Simulation summary

| Formula | Space group | Case | Functional | Remark | Result | measured |
|---|---|---|---|---|---|---|
| Au5In | P-62m, hexagonal | - | SevenNet-0 (machine-learned potential) | doubtful: it relaxed to a cell whose proportions differ from the given one's by over 8%; without LO-TO splitting | top optical phonon 108 cm⁻¹ | - |
| NbRuIrCu | Pmmm, orthorhombic | - | HSE06 | - | lowest optical phonon at the zone centre (negative if imaginary) 119.7 cm⁻¹ | - |
| AgZn2GaS4 | I-42m | - | LDA | - | mean electron mass 0.15 electron masses | - |
| IrPt2Zn | P4/mmm, tetragonal | - | PBEsol | without LO-TO splitting | top optical phonon 205 cm⁻¹ | - |
| CdZnAl3InO8 | Cm, monoclinic | - | PBEsol | - | static permittivity 11.7 | - |
| CaGa2Se4 | P-42m | - | LDA | - | elastic constant C11 51.71 GPa; elastic constant C12 48.41 GPa; elastic constant C13 25.92 GPa; elastic constant C33 52.45 GPa; elastic constant C44 -4.83 GPa | - |
| Pd2CoAu | P4/mmm, tetragonal | - | optB86b-vdW | - | volume 14.6 Å³ per atom | - |
| Ba2Pt2Zn | R-3m, rhombohedral | - | SevenNet-0 (machine-learned potential) | - | volume 36.5 Å³ per atom | - |
| Cs4KCuO2S | P4/mmm, tetragonal | - | r2SCAN | - | volume 33.6 Å³ per atom | - |
| LaCo3Pd2 | Cmmm, orthorhombic | -3% uniaxial deformation along [010] | PBEsol | - | density of states within about 0.2 eV of the Fermi level 1.024 states/eV per atom; spin polarisation near the Fermi level -65.74 %; largest spin moment on one atom 1.559 μB; energy relative to the unstrained cell 7.710 meV/atom; uniaxial stress, positive in tension -5.152 GPa | - |
| Sr3ZnMg3Si2 | P-62m | - | PBEsol | - | lowest optical phonon at the zone centre (negative if imaginary) 96.14 cm⁻¹; resistivity from phonons at 300 K (in the basal plane) 81.10 μΩ cm; resistivity from phonons at 300 K (along c) 44.58 μΩ cm; electron-phonon coupling constant λ 0.410; electrons' mean free path at 300 K 5.007 nm | - |
| wurtzite aluminum arsenide | - | -1.2% uniaxial deformation along [0001] | AM05 | - | volume 22.8 Å³ per atom | unstrained AlAs (F-43m): volume = 22.67 Å³/atom (diffraction) |
| Ti2Pt2GeSi | R3m, rhombohedral | - | PBEsol on HSE06 bands + SOC | - | hole mobility at 300 K (mean over directions) 74.16 cm²/(V s); hole mobility at 300 K (in the basal plane) 77.66 cm²/(V s); hole mobility at 300 K (along c) 67.15 cm²/(V s); hole mobility at 300 K (along the stress) 67.15 cm²/(V s); hole mobility at 300 K (across the stress, on average) 77.66 cm²/(V s) | - |
| In5P2As2Sb | Cm | +0.8% uniaxial strain along [100] | PBEsol | - | volume 28.3 Å³ per atom | - |
| Al5As4Sb | Imm2, orthorhombic | - | LDA | - | mean electron mass 0.36 electron masses | - |
| Ga2Al3Sb5 | R3m, rhombohedral | - | rev-vdW-DF2 | - | calculated band gap 0.45 eV | - |
| Na2LiTlI4 | Cmmm | - | LDA | - | mean electronic relative permittivity 4.683; long-wavelength refractive index (mean over directions) 2.164 | - |
| ZrTaV10 | C2/m, monoclinic | - | MS1 | doubtful: it includes the strain energy of another functional's geometry | energy of formation 0.09 eV per atom | - |
| Zr2VB4 | Immm, orthorhombic | under biaxial strain of +1.2% in the (001) plane | r2SCAN | - | volume 11.2 Å³ per atom | - |
| GaAlBAs3 | P3m1, trigonal | under 10 GPa pressure | r2SCAN | - | lowest optical phonon at the zone centre (negative if imaginary) 54.65 cm⁻¹ | - |
| tetragonal Heusler Rh2CoSb | - | - | HSE06 | - | energy of formation -0.61 eV per atom | - |
| Y2HfTi3Ir4 | C222, orthorhombic | +0.8% uniaxial deformation along [100] | PBEsol | without LO-TO splitting | top optical phonon 322 cm⁻¹ | - |
| MgCa2S3 | Immm, orthorhombic | - | r2SCAN | - | hole mass (harmonic mean over directions) 0.542 m_e | - |
| CaTiN2 | P4/nmm, tetragonal | using the CaHfN2 cell parameters | r2SCAN | - | mean distance to the nearest neighbour 2.134 Å; mean distance from the Ti site to its 5 nearest neighbours 2.053 Å | - |